First-principles data

HSE06 predicts that NiFeO(PO4) (C2/c) has a calculated smallest direct gap of 3.16 eV and a mass density of 4.31 g/cm³.
r2SCAN+U gives Ca4MnO5 (Immm) a mean atomic volume of 13.2 Å3/atom.
r2SCAN predicts that Ca2ZnAl3 (R-3m) has a formation energy from the elements of -0.34 eV/atom.
vdW-DF-cx predicts that SnAs2S (Pmn2_1) has a mass density of 5.49 g/cm³ and a DOS at EF of 0.01 per eV per atom.
r2SCAN+rVV10 gives Ba3Au4Se4F2 (Fmmm) a mean atomic volume of 24.4 Å3/atom.
r2SCAN gives In5S8 (F-43m) a highest magnetic moment on any atom of 0.18 Bohr magnetons, a magnetization of 0.04 T, a magnitude of the spin polarization at the Fermi level of 96 % and a magnetic energy difference ΔE = E_other − EFM (lowest-energy other order) of 10 meV per magnetic atom.
r2SCAN gives K2SiF6 (P-3m1) a mean atomic volume of 13.3 Å3/atom. In the lab, K2SiF6 (Fm-3m) shows a volume of 14.99 Å³/atom (diffraction).
HSEsol gives CsCl-type CsBr (Pm-3m) a mean atomic volume of 38.4 Å3/atom.
r2SCAN gives Ti2FeB2 (Cmmm) a formation energy from the elements of -0.73 eV/atom.
r2SCAN predicts that CaCO3 (P2_12_12_1) has a mean atomic volume of 12.2 Å3/atom. Experiment gives it a volume of 12.11 Å³/atom (diffraction).
HSE06 gives WOCl3 (P4_2/mnm) a calculated band gap of 1.08 eV.
r2SCAN+rVV10 gives PdTeS (P3m1) a mass density of 7.23 g/cm³, an atomisation energy per atom of 3.63 eV/atom and a DOS at EF of 0.382 per eV per atom.
r2SCAN predicts that BiCrO4 (I41/amd) (remark: the magnetic order is undecided) has a highest magnetic moment on any atom of 0.84 Bohr magnetons, a magnetization of 0.14 T, a magnitude of the spin polarization at the Fermi level of 100 % and a magnetic energy difference ΔE = E_other − EFM (lowest-energy other order) of 22 meV per magnetic atom.
r2SCAN gives K2HfS3 (P6_3/mcm) a mass density of 3.91 g/cm³ and an atomisation energy per atom of 4.54 eV/atom.
PBE against the same mixture gives Li4SbS2Br3 (P2_1/m) (compare: mixture) a PBE energy relative to the mixture of competing phases of 19 meV per atom.
r2SCAN gives ScTaO4 (Pc) a mass density of 7.40 g/cm³, an energy relative to competing phases of 31 meV per atom and an atomisation energy per atom of 7.34 eV/atom.
r2SCAN+rVV10 gives MgCrSb (P4/nmm) a mean atomic volume of 20.9 Å3/atom.
r2SCAN predicts that Na2Li2B2O5 (Cmcm) has a mean atomic volume of 9.9 Å3/atom. In experiments on it, the volume is 10.07 Å³/atom (296 K, diffraction).
HSE06 predicts that RbZn4As3 (P6_3/mmc) has a calculated band gap of 0.31 eV. Experiment gives RbZn4As3 (P4/mmm) a band gap of 0.58 eV (polycrystal, Arrhenius fit of intrinsic resistivity above 595 K).
PBE predicts that Nd2MgTe4 (Fd-3m) (remark: 4f moments left out) has a magnetization M of 0.00 μB per atom.
PBEsol gives KAuO2 (Immm) (compare: structure) a GGA-PBEsol atomic volume of 19.24 Å3/atom and a PBEsol formation energy of -0.841 eV/atom. As measured, KAuO2 (Pmmm) has a volume of 15.75 Å³/atom (diffraction).
r2SCAN predicts that Sr2FeTaO6 (P2_1/c) has a highest magnetic moment on any atom of 3.94 Bohr magnetons, a magnetization of 0.00 T and a magnetic energy difference ΔE = E_other − EFM (lowest-energy other order) of -31 meV per magnetic atom.
r2SCAN+rVV10 with independent particles and G0W0's gap predicts that AgAlP2Se6 (P-31c) (gap: G0W0, wavelength: 475, thickness: 500) has a difference in optical absorption threshold between polarizations of 0.03 eV, an absorption coefficient at 475 nm of 0.23 per μm, a theoretical maximum solar cell efficiency for a film 500 nm thick of 6.9 % and a high-frequency dielectric constant ε∞ in the independent-particle approximation of 7.64.
optB86b-vdW gives Pa2Re (R-3m) a formation energy from the elements of 0.18 eV/atom.